DFT results

According to GFN1-xTB (tight binding), AlB4N3As2 [Cm] (remark: doubtful: it relaxed to a cell whose proportions differ from the given one's by over 8%) has an average volume per atom of 12 Å^3/atom.

According to PET-MAD-S 1.6 (machine-learned potential), GaAlB2N4 [P1] (P1 order with 54% unlike pairs) has an enthalpy of formation of -1.0 eV per atom.

According to DFT (PBEsol), a two-dimensional (2D) nanosheet of tungsten ditelluride (+3% uniaxial strain along the shortest lattice vector) has an average nearest-neighbor distance of 2.707 Å, a vertical height h between the lowest and highest atoms of 3.591 Å, a min. W–1NN distance of 2.707 Å, a longest center-to-vertex distance in the W coordination polyhedron of 2.727 Å and an in-plane lateral strain of -0.524 %.

At the MS2 level, In3AlBi4 [P3m1] (remark: doubtful: it includes the strain energy of another functional's geometry) shows an enthalpy of formation of 0.1 eV per atom.

At the PET-OMat-S (machine-learned potential) level, Li2AgPb [F-43m] (remark: without LO-TO splitting) shows an ω_max(Γ) of 293 cm⁻¹.

At the PET-OMat-S (machine-learned potential) level, Fe4Co3Ni [Im-3m] shows an enthalpy of formation of 0.0 eV per atom.

At the DFT (PBEsol) level, W4GeSi7 [Amm2] shows an enthalpy of formation of -0.4 eV per atom.

At the DFT (PBE) level, Cd2CrMoO8 [I-4m2] (remark: doubtful) shows an enthalpy of formation of -1.6 eV per atom.

At the PET-OMat-S (machine-learned potential) level, Li4AgCuAs2 [R3m] shows an elastic stiffness coefficient c44 of 22.08 GPa.

According to r2SCAN meta-GGA, Th2GaH4 [I4/mcm] has an elastic stiffness coefficient c33 of 214.6 GPa, an elastic stiffness coefficient c44 of 64.07 GPa, an isotropic Poisson ratio (VRH) of 0.234, a longitudinal acoustic velocity (polycrystalline average) of 4.503 km s⁻¹, a transverse wave speed cT in a polycrystalline solid of 2.655 km s⁻¹ and an elastic Debye temperature θD of 369.7 K.

According to PET-MAD-S 1.6 (machine-learned potential), SnGeO4 [Cmmm] (ε_biax = +0.5% in the (001) plane) has an average volume per atom of 11 Å^3/atom.

At the r2SCAN meta-GGA level, zirconium diselenide [P4_2/nmc] shows an average volume per atom of 24 Å^3/atom.

According to optB88-vdW, Al2NP [R3m] has an average volume per atom of 15 Å^3/atom.

According to AM05, WZrRuN3 [P-6] (remark: doubtful: it includes the strain energy of another functional's geometry) has an enthalpy of formation of -0.3 eV per atom.

At the rigid-ion Morse (force field) level, SnSi3O8 [Immm] (remark: without LO-TO splitting) shows an ω_max(Γ) of 1051 cm⁻¹.

According to PBE+D3(BJ), In2GaAlSb4 [R3m] has an incompressibility of 46 GPa.

At the SevenNet-l3i5 (machine-learned potential) level, Fe3Co3Zn2C2 [P4mm] shows an average volume per atom of 11 Å^3/atom.

At the SevenNet-0+D3(BJ) (machine-learned potential) level, ScGaAlN3 [Cc] (remark: without LO-TO splitting) shows an ω_max(Γ) of 705 cm⁻¹.

At the DFT (PBEsol) level, super-Cmcm indium antimonide shows a density of electronic states g(E) within roughly 0.4 eV on either side of the Fermi level of 0.380 states/eV per atom.

In experiments on SiO2 (P3121) at ambient pressure, the volume is 12.58 Å³/atom (diffraction). At the non-SCC DFTB (tight binding) level, silica [I4_1/amd] (under 4 GPa) shows an average volume per atom of 8 Å^3/atom.

At the DFT (PBEsol) level, YSc5N6 [P-3m1] (ε_biax = +1.2% in the (0001) plane) shows a density of electronic states g(E) within roughly 0.4 eV on either side of the Fermi level of 0.041 states/eV per atom, an elastic strain energy of 4.580 meV atom⁻¹ and an average in-plane stress (tensile positive) of 5.332 GPa.

According to DFT-LDA, ZrVS4 [P-6m2] (remark: doubtful) has a density of electronic states g(E) within roughly 0.2 eV on either side of the Fermi level of 0.509 states/eV per atom and an electron spin polarization in an energy window around EF of -35.33 %.

According to DFT (PBE), MnFeGe2 [P2_1] (+1.6% strain applied along the [100] axis) has an average volume per atom of 13 Å^3/atom.

In experiments on unstrained LaC2 (I4/mmm), the volume is 16.95 Å³/atom (diffraction). At the DFT (PBEsol) level, tetragonal lanthanum dicarbide (-0.8% strain applied along the [001] axis) shows an average volume per atom of 16 Å^3/atom.